At the PET-OMat-S (machine-learned potential) level, TaNbAs2 (Imm2) shows a volume of 17.7 Å³ per atom. At the rev-vdW-DF2 level, LiOH (P4/nmm) (-1% biaxial strain in the (001) plane) shows a volume of 8.8 Å³ per atom. In the lab, unstrained LiOH (P4/nmm) shows a volume of 9.08 Å³/atom (diffraction). At the DFT-LDA level, CsPbI2Br (P4/mmm) (at 4 GPa) shows a volume of 38.5 Å³ per atom. When CsPbI2Br (P21/m) at ambient pressure is measured, the volume is 48.16 Å³/atom (295 K, diffraction). According to GGA-PBEsol, Mg3Sb2As2P2 (Cmm2) (+0.5% uniaxial strain along [010]) has a volume of 26.5 Å³ per atom. At the GGA-PBEsol level, Sn$_2$GeSiO$_8$ (C2, #5) (+0.75% biaxial strain in the (100) plane) shows a volume of 16.0 Å³ per atom. At the AM05 level, Pd$_4$GeTi (P-6m2, #187) (at 6 GPa) shows a volume of 14.2 Å³ per atom. At the DFT-LDA level, Sb4Se3S3 (Pmn21) (-1.6% biaxial strain in the (010) plane) shows a volume of 24.4 Å³ per atom. At the r²SCAN level, SnWO$_5$ (tin tungsten oxide) (I4mm, #107) shows a volume of 18.6 Å³ per atom.